Calculated properties

compound  space group  system  experimental value  functional  remark  result
HfO2  P42/nmc  -3% biaxial strain in the (001) plane  -  DFT (PBE)  -  strain-induced change in total energy 37.66 meV/atom; average in-plane stress (tensile positive) -18.83 GPa
monoclinic CoRu3GeSi3  Pm  -  -  DFT-LDA  -  E_f -0.48 eV per atom
Re2S3Se  P3m1  -  -  revTPSS  -  electronic DOS in a window of about ±0.2 eV centered on the Fermi energy 0.748 states/eV per atom
monoclinic ordered Hf0.25Zr0.25Ti0.5S2  Pm  -1.2% (001) biaxial strain  -  DFT (PBEsol)  -  lattice parameter along the a axis 6.319 Å; b 3.606 Å; unit-cell edge length c 9.942 Å; calculated density 4.786 g/cm³; mean NN distance 2.457 Å; d_min(S–first shell) 2.389 Å
copper (Cu)  -  uniaxially strained by +0.8% along [111]  unstrained Cu (Fm-3m): volume = 11.79 Å³/atom (293 K, diffraction)  DFT (PBE)  -  V/N 11.9 Å³/atom
cubic TiTaRuCu  F-43m  -2.4% (001) biaxial strain  -  DFT (PBE)  -  V/N 15.2 Å³/atom
orthorhombic ordered NiGe0.5Si0.5  Pmn2_1  -1% (010) biaxial strain  -  DFT (PBEsol)  -  lattice parameter along the a axis 3.323 Å; b 5.311 Å; unit-cell edge length c 5.592 Å; calculated density 7.338 g/cm³; mean NN distance 2.294 Å; d_min(Ni–first shell) 2.252 Å
WTeO6  R-3  +3% biaxial strain in the (0001) plane, other dimensions held  -  DFT (PBE)  -  wavenumber of the lowest-lying optical phonon at the Brillouin zone centre (negative if imaginary) 116.9 cm^-1; mean clamped-ion dielectric constant 5.996; directionally averaged long-wavelength refractive index 2.449
Na2CuScF6  Fm-3m  -  -  PET-MAD-S 1.6 (machine-learned potential)  -  V/N 14.1 Å³/atom
spinel CdIn2O4  Fd-3m  -  -  HSE06@PBE  -  calculated lowest direct band-gap energy E_dir 2.344 eV
orthorhombic ordered Zr0.25Hf0.75Si  Pmmm  -  -  DFT (PBEsol)  -  electronic DOS in a window of about ±0.2 eV centered on the Fermi energy 0.440 states/eV per atom
tetragonal Pt6ZnSn  P4/mmm  under uniaxial strain of +2.4% in the [001] direction, other dimensions fixed  -  DFT (PBE)  -  electronic DOS in a window of about ±0.2 eV centered on the Fermi energy 0.748 states/eV per atom; strain-induced change in total energy 7.608 meV/atom; stress along the uniaxial loading direction (positive for tension) 6.176 GPa
Ta5VN3  Cm  -  -  r2SCAN meta-GGA  -  calculated density 14.28 g/cm³; mean NN distance 2.101 Å; lattice parameter along the a axis 5.213 Å; b 9.109 Å; unit-cell edge length c 4.889 Å; conventional-cell β 91.36 deg
Sn3Ge7  R3m  +0.75% biaxial strain in the (0001) plane  -  PET-OMat-S (machine-learned potential)  -  V/N 28.0 Å³/atom
4H-germanium  P6_3/mmc  -2% (0001) biaxial strain  -  DFT (PBEsol)  -  average in-plane stress (tensile positive) -3.516 GPa
HfV4N5  I4/m  -  -  PET-OMat-S (machine-learned potential)  -  B_0 253 GPa
HgZnSeTe  R3m  -  -  PET-MAD-S 1.6+D3(BJ) (machine-learned potential)  -  Hill-averaged shear modulus G_H 17.29 GPa; Young's modulus (Voigt–Reuss–Hill average) 46.28 GPa; elastic tensor component C11 69.19 GPa; elastic tensor component C12 31.68 GPa; elastic tensor component C13 35.29 GPa; elastic tensor component C33 92.50 GPa
cubic ordered Hf0.25Zr0.75C  Pm-3m  -  -  r2SCAN meta-GGA  -  electronic DOS in a window of about ±0.2 eV centered on the Fermi energy 0.123 states/eV per atom
hexagonal ordered AlIn0.5Ga0.5Se3  P-6m2  -  -  DFT (PBEsol)  -  V/N 24.1 Å³/atom
orthorhombic ordered Ge0.5Si0.5O2  C222_1  +0.5% (010) biaxial strain  -  MACE-MPA-0 (machine-learned potential)  -  wavenumber of the lowest-lying optical phonon at the Brillouin zone centre (negative if imaginary) 45.34 cm^-1
orthorhombic InGa2P2As  Imm2  under uniaxial strain of +2.4% in the [100] direction, other dimensions fixed  -  GLLB-SC  -  calculated lowest direct band-gap energy E_dir 1.356 eV
NiAs-type AlP  P63/mmc  -  AlP (F-43m): density = 2.42 g/cm³  DFT (PBEsol)  -  calculated density 3.027 g/cm³; mean NN distance 2.514 Å; lattice parameter along the a axis 3.571 Å; unit-cell edge length c 5.759 Å; minimum distance from Al to any other atom 2.514 Å
tetragonal TiSiN  I4_1md  +0.8% (001) biaxial strain  -  DFT (PBE)  -  strain perpendicular to the (001) plane -0.634 %
hexagonal MoReS2Se2  P-6m2  -1% (0001) biaxial strain  -  DFT (PBE)  -  electronic DOS in a window of about ±0.2 eV centered on the Fermi energy 0.408 states/eV per atom
rhombohedral CsO3Cl  R3m  at the lattice parameters of RbO3Cl  -  GW (G₀W₀@PBE)  -  calculated electronic band gap 8.28 eV
hexagonal chromium disilicide (CrSi2)  P6_422  -  smallest direct gap = 0.67 eV (optical absorption)  DFT (PBE)  -  calculated lowest direct band-gap energy E_dir 0.518 eV
trigonal ordered Sc0.5Al0.5N  P3m1  -  -  GW (G₀W₀@LDA)  -  calculated lowest direct band-gap energy E_dir 4.471 eV
cubic Cd4Al6O12S  I-43m  -  -  SevenNet-l3i5+D3(BJ) (machine-learned potential)  -  B_0 101 GPa
rhombohedral Zr2FeCo3  R-3m  -  -  MACE-MPA-0 (machine-learned potential)  -  V/N 14.1 Å³/atom
GeBrI  -  atomically thin sheet  -  HSE06@PBE  -  calculated lowest direct band-gap energy E_dir 3.510 eV
NiAs-type PtSn  P63/mmc  -  -  PW91  -  electronic DOS in a window of about ±0.2 eV centered on the Fermi energy 0.369 states/eV per atom; mean magnitude of the group velocity on the Fermi surface 9.642 10⁵ m/s
monoclinic Ag2PdSn  Pm  -  -  DFT-LDA  doubtful: it includes the strain energy of another functional's geometry  E_f -0.14 eV per atom